DFT results

trigonal Li₂Au₃Sn [#164] by DFT-r2SCAN → logarithmic mean energy of the phonons that couple in r2SCAN 5.9 meV, London penetration depth without defects in r2SCAN 38 nm, coherence length without defects in r2SCAN 538 nm, spread of the superconducting gap over the Fermi surface in r2SCAN 27 %, product of λ and the phonons' mean square energy in r2SCAN 91 meV²
orthorhombic CuHgSCl [#51] by r2SCAN+rVV10 → density 6.23 g/cm³, energy above competing phases 16 meV/atom, cohesive energy 2.81 eV/atom; vs experiment: CuHgSCl (orthorhombic): density = 6.16 g/cm³ (295 K, from X-ray cell)
rhombohedral Pd₅HgIn₄ [#166] by DFT-r2SCAN → width of the hyperbolic range of photon energy 0.00 eV, chroma C* 17, lightness L* 70, redness a* 17, yellowness b* -2, least plasma energy over polarisations 7.13 eV
trigonal La₂O₂Se [#164] by DFT-HSE06 → calculated band gap 3.38 eV
orthorhombic RhOF [#31] by DFT-r2SCAN → electronic permittivity by r2SCAN 11.73
cubic LiNbF₆ [#225], gap: own, wavelength: 589, thickness: 500 by r2SCAN with independent particles and r2SCAN's gap → electronic permittivity by independent particles 2.37
cubic Cs₂AgSbBr₆ by r2SCAN+rVV10 → volume 34.5 Å³/atom
orthorhombic SeO₂ [#19] by DFT-HSE06 → calculated band gap 4.36 eV
MgAlGe [P4/nmm] by DFT-r2SCAN → density 3.66 g/cm³, cohesive energy 3.06 eV/atom, states at Fermi level 0.205 per eV per atom
rhombohedral Li₃Al₂ [#166] by DFT-r2SCAN → energy of formation -0.19 eV/atom
tetragonal Sr₂MgO₂F₂ [#139] by DFT-r2SCAN → density 4.65 g/cm³, energy above competing phases 121 meV/atom
YBi [P63/mmc] by phonons alone in PBEsol, at 300 K → mean free path of electrons at 300 K 22.8 nm
LuHf2Rh2Sb3 [Imm2] by DFT-r2SCAN → bulk modulus 115 GPa
KSr(CO3)F [P-6m2] by G₀W₀@r2SCAN → least direct gap by G0W0 from r2SCAN 7.57 eV, excess of the least direct gap over the band gap by G0W0 from r2SCAN 0.00 eV; vs experiment: optical gap = 6.36 eV (single crystal, UV transmission cut-off wavelength)
fluorite-type LuH₂ by phonons alone in r2SCAN, at 300 K → mean free path of electrons at 300 K in r2SCAN 10.3 nm
Rh4Sn7 [I4mm] by DFT-r2SCAN → volume 20.3 Å³/atom
Zr₂AlN MAX phase by r2SCAN+rVV10 → net moment 0.00 μB/atom
sulvanite-type Cu₃NbS₄ by DD-r2SCANH with spin-orbit coupling → calculated band gap 2.97 eV
tetragonal PrHoO₂Te [#107], temperature: 300 by Boltzmann equation in r2SCAN → mean lattice thermal conductivity at 300 K by the Boltzmann equation in r2SCAN 4.68 W/(m K), lattice thermal conductivity in r2SCAN at 300 K in the worst direction 1.70 W/(m K), ratio of the lattice thermal conductivity in r2SCAN at 300 K in the best direction to that in the worst 3.6, mean width of the phonons, as a share of their frequency, in r2SCAN at 300 K 1.9 %, share of the lattice thermal conductivity that is tunnelling between modes at 300 K by the Boltzmann equation in r2SCAN 3 %
rhombohedral Y₄GeS₃ [#166] by DFT-r2SCAN → density 4.86 g/cm³, energy above competing phases 61 meV/atom, cohesive energy 5.63 eV/atom, states at Fermi level 0.26 per eV per atom
trigonal Cd₃PI₃ [#164] by r2SCAN+rVV10 → density 5.54 g/cm³, energy above competing phases 51 meV/atom, cohesive energy 2.16 eV/atom
berlinite (AlPO4) [P3121] by DFT-r2SCAN → electronic permittivity by r2SCAN 2.32; vs experiment: electronic permittivity = 2.32 (in the basal plane, optical value quoted from Weber's handbook)
hexagonal ScHfBTe [#186] by DFT-r2SCAN → volume 19.3 Å³/atom
CaOs₄Sb₁₂ skutterudite by a learned potential, quasi-harmonic to first order, on a structure that the potential relaxed and DFT didn't → mean linear thermal expansion at 300 K by a learned potential 7.9 10⁻⁶/K, mean linear thermal expansion from 300 to 1000 K by a learned potential 8.1 10⁻⁶/K, mean Grüneisen parameter at 300 K by a learned potential 1.53, thermal pressure coefficient at 300 K by a learned potential 2.57 MPa/K, thermal expansion along a at 300 K by a learned potential 7.9 10⁻⁶/K, thermal expansion along b at 300 K by a learned potential 7.9 10⁻⁶/K